Computed values

| Crystal | Space group | Case | Method | Remark | Result | experiment |
|---|---|---|---|---|---|---|
| Ir₂Cu₂Rh | C2/m | - | HSE06 | - | lowest optical phonon at the zone centre (negative if imaginary) 54.08 cm⁻¹ | - |
| K₂SnH₆ | P3̄m1 | - | LDA | - | volume 12.9 Å³ per atom | - |
| ordered Cd₀.₅Zn₀.₅S₀.₅Se₀.₅ | Pmn2₁ | - | r²SCAN | - | calculated band gap 1.71 eV | Cd0.5Zn0.5S0.5Se0.5 (wurtzite, P63mc): band gap = 2.43 eV (film, 300 K, optical transmission) |
| ordered In₀.₅Al₀.₅Sb | P3m1 | - | r²SCAN0 | - | calculated band gap 1.94 eV | - |
| Pd2AuZn3 | P4/mmm | at 10 GPa | LAK | - | volume 14.5 Å³ per atom | - |
| Ba2IrZnO6 | Fm-3m | -1% biaxial strain in the (001) plane | LDA | not the ground state | net magnetic moment 0.18 μB per atom | - |
| Mo₂Ag₂Cu | I4mm | under an applied pressure of 12 GPa | r²SCAN | - | calculated band gap 0.00 eV | - |
| YCuSe2 | C2/m | - | r²SCAN+D3(BJ)-ATM | - | mean electron effective mass 0.91 electron masses | - |
| SrPbF6 | R-3 | on the lattice of BaPbF6 | WC | - | calculated band gap 3.10 eV | - |
| Zr₈TaW | P1̄ | - | vdW-DF3-opt1 | - | formation energy 0.06 eV per atom | - |
| V₂Ti₂CN | Pm | - | PBEsol | doubtful: it relaxed to a cell whose proportions differ from the given one's by over 8% | longitudinal speed of sound in a polycrystal 8.199 km/s; transverse speed of sound in a polycrystal 4.463 km/s; elastic Debye temperature 659.2 K | - |
| ZrAg₅ | P4/mmm | - | PBEsol | - | formation energy -0.02 eV per atom | - |
| Nb₅Ru | P4/mmm | - | r²SCAN | - | resistivity at 300 K 13.3 μΩ cm | - |
| Cd₂Hg₄Se₃S₃ | P1 | - | AM05 | doubtful: the gap is so narrow that the bands may be crossed or inverted | calculated band gap 0.11 eV | - |
| ZrNb2Mo3 | P4/mmm | - | PET-OMAD-S (machine-learned potential) | - | volume 16.8 Å³ per atom | - |
| Ba₂SrS₃ | P3̄m1 | - | LDA | - | static dielectric constant 13.3 | - |
| ordered ZnSe₀.₂Te₀.₈ | I4̄ | - | r²SCAN | - | lowest optical phonon at the zone centre (negative if imaginary) 66.39 cm⁻¹; mean lattice thermal conductivity at 300 K 11.71 W/(m K); lattice thermal conductivity across the c axis at 300 K 11.60 W/(m K); lattice thermal conductivity along the c axis at 300 K 11.95 W/(m K); mean lattice thermal conductivity at 300 K with a single isotope of each element 12.09 W/(m K) | - |
| MoCu | P2₁/m | - | MS-PBEl | - | density of states within about 0.2 eV of the Fermi level 0.518 states/eV per atom; mean Fermi velocity 4.623 10⁵ m/s | - |
| ordered Cd₀.₂₅Zn₀.₇₅Se₀.₇₅Te₀.₂₅ | Pmm2 | - | PBEsol | - | formation energy -0.56 eV per atom | - |
| CsKPdSi₂ | P6̄m2 | - | HSE06 | - | volume 41.7 Å³ per atom | - |
| VNb₅N₃ | Cm | - | r²SCAN | - | formation energy -1.03 eV per atom | - |
| Ag2SnSb | Fm-3m | - | MACE-MPA-0 (machine-learned potential) | without LO-TO splitting | highest zone-center phonon frequency 65 cm⁻¹ | - |
| Li₂RaSiSe₄ | I4̄2m | - | PBEsol | - | formation energy -1.20 eV per atom | - |
| ZnGePAs | Cc | - | HSEsol+SOC | - | calculated band gap 1.57 eV | - |